AgHg2InSe2S2 (Cm) by LDA → heat of formation -0.31 eV per atom
Rh2Co4AlGa5 (I4/mmm) by SevenNet-l3i5 (machine-learned potential) → C44 67.31 GPa, ν_VRH 0.392, vL (polycrystal) 5.288 km/s, transverse acoustic velocity vT in polycrystalline form 2.229 km/s, elastic Debye temperature θD 322.0 K
Mn4Ru2AlGa5 (I4mm) by optB88-vdW (remark: not the ground state; doubtful: it includes the strain energy of another functional's geometry) → heat of formation -0.12 eV per atom
YSc2GaN (P4/mmm) by r²SCAN → near-Fermi-level density of states (DOS, window half-width ≈ 0.2 eV) 0.439 states/eV per atom, polarization-averaged intraband plasma energy 3.076 eV, Drude plasma frequency for light polarized in the basal plane 3.068 eV, ħω_p,c 3.093 eV, ρ0λ averaged over transport directions 20.29 10⁻¹⁶ Ω m², in-plane ρ0 × λ (⊥ c) 20.19 10⁻¹⁶ Ω m²
C54 TiSi2 (Fddd), +0.8% biaxial strain in the (100) plane by PET-OMat-S (machine-learned potential) → strain energy 1.866 meV per atom, mean biaxial stress (tension positive) 2.630 GPa
GaAl4N5 (I-4) by SevenNet-l3i5 (machine-learned potential) → polycrystalline shear modulus in the Voigt-Reuss-Hill approximation 108.6 GPa, polycrystalline Young's modulus (Hill) 274.3 GPa, C11 308.4 GPa, C12 116.3 GPa, C13 153.3 GPa, C33 272.1 GPa
Cr5FeIr2N2 (I4/mmm) by PBEsol → transverse acoustic velocity vT in polycrystalline form 4.066 km/s, elastic Debye temperature θD 609.2 K
Ba2CdB2O6 (C2/m) by r²SCAN → lowest zone-centre optic mode frequency (negative when imaginary) 84.37 cm-1, direction-averaged optical dielectric constant 3.364, static refractive index n(0) averaged over directions 1.834
MgZnSi2N4 (I-4) by G0W0+BSE → refractive index at λ = 589 nm from the Bethe–Salpeter equation 2.167
Sc3Ru2Au (Cmmm) by r²SCAN → heat of formation -0.76 eV per atom
CdZn3S4 (Amm2) by LDA (remark: doubtful: it includes the strain energy of another functional's geometry) → heat of formation -0.81 eV per atom
CsPbBiBr6 (P312) by LDA (remark: doubtful: it relaxed to a cell whose proportions differ from the given one's by over 8%; without LO-TO splitting) → top zone-centre optical mode 152 cm-1
Cu2AlBSe4 (I-4) by AM05 → theoretical Eg 1.49 eV
MnCo3Ga4 (P4/mmm) by HISS (remark: doubtful) → atomic volume 13.9 Å³/atom
ordered Sc0.5Ga0.5N (R-3m) by TM → atomic volume 10.4 Å³/atom
HfTi3Si2C6 (P3m1), +0.75% biaxial strain parallel to (0001) by r²SCAN → cell parameter a 3.311 Å, length of lattice vector c 16.10 Å, mass density 4.894 g/cc, mean nearest-neighbor separation 1.977 Å, min. Hf–1NN distance 2.096 Å, maximum first-shell bond length around hafnium 2.206 Å
HfPdSi (C2/m) by r²SCAN → mass density 10.77 g/cc, mean nearest-neighbor separation 2.498 Å, cell parameter a 9.642 Å, lattice constant b 3.804 Å, length of lattice vector c 6.553 Å, cell angle beta (conventional cell) 126.6 °
TiWAl (P63/mmc) by HSE06 → heat of formation -0.23 eV per atom
Tl3VSe4 (I-43m), under biaxial strain of +4.5% in the (111) plane, other dimensions fixed by PBEsol → lowest zone-centre optic mode frequency (negative when imaginary) 25.05 cm-1, direction-averaged optical dielectric constant 8.886, static refractive index n(0) averaged over directions 2.981
CaCu2In (Fm-3m) by PET-OMAD-S (machine-learned potential) → heat of formation -0.13 eV per atom
Sc2WN4 (Fddd) by r²SCAN (remark: doubtful) → direction-averaged optical dielectric constant 7.322, static refractive index n(0) averaged over directions 2.706
La7In (Fm-3m) by r²SCAN → near-Fermi-level density of states (DOS, window half-width ≈ 0.2 eV) 1.343 states/eV per atom
Ba3PtO4 (I4/mmm) by PET-MAD-S 1.6 (machine-learned potential) (remark: without LO-TO splitting) → top zone-centre optical mode 626 cm-1
Cs2SrMnI6 (Fm-3m) by HSEsol (remark: doubtful) → orientationally averaged effective hole mass (harmonic average) 0.616 m0
CrS (P63/mmc) by PBEsol (remark: not the ground state) → mass density 5.219 g/cc, mean nearest-neighbor separation 2.374 Å, cell parameter a 3.352 Å, length of lattice vector c 5.498 Å, average of the 6 shortest interatomic distances from the Cr site 2.374 Å [lab value: density 4.85 g/cm³ (hexagonal), a = 3.469, c = 5.786 Å (polycrystal, 295 K, X-ray powder diffraction)]
Ni3AgAu2In6 (R-3) by optB86b-vdW (remark: doubtful: it includes the strain energy of another functional's geometry) → heat of formation -0.12 eV per atom
Mg3Pt2Au (P4/mmm), +0.75% biaxial strain in the (110) plane by r²SCAN → cell parameter a 3.026 Å, length of lattice vector c 10.64 Å, mass density 11.25 g/cc, mean nearest-neighbor separation 2.739 Å, min. Pt–1NN distance 2.711 Å, maximum first-shell bond length around platinum 3.026 Å
MgSnCl6 (R-3) by MACE-MPA-0 (machine-learned potential) → C44 18.98 GPa, ν_VRH 0.109, vL (polycrystal) 3.367 km/s, transverse acoustic velocity vT in polycrystalline form 2.230 km/s, elastic Debye temperature θD 247.3 K
In3Al2NSb4 (R3m) by PET-OMAD-S (machine-learned potential) → heat of formation 0.03 eV per atom
calcium monosulfide (CaS) (P63/mmc), uniaxial strain ε = -0.5% along [11-20] by r²SCAN → length of lattice vector c 6.911 Å, mass density 2.556 g/cc, mean nearest-neighbor separation 2.863 Å, min. S–1NN distance 2.863 Å, maximum first-shell bond length around sulfur 2.868 Å, mean transverse normal strain 0.111 % [lab value: unstrained CaS (oldhamite, Fm-3m): density 2.58 g/cm³ (298 K)]
Hf4N4AtBr3 (Fmm2) by vdW-DF2 → electron band mass 0.53 m0
BaVNiP2 (I-4m2) by PBEsol+SOC → near-Fermi-level density of states (DOS, window half-width ≈ 0.2 eV) 0.434 states/eV per atom, highest spin magnetic moment among all atomic sites 0.980 μ_B, maximum absolute local orbital moment 0.006 μ_B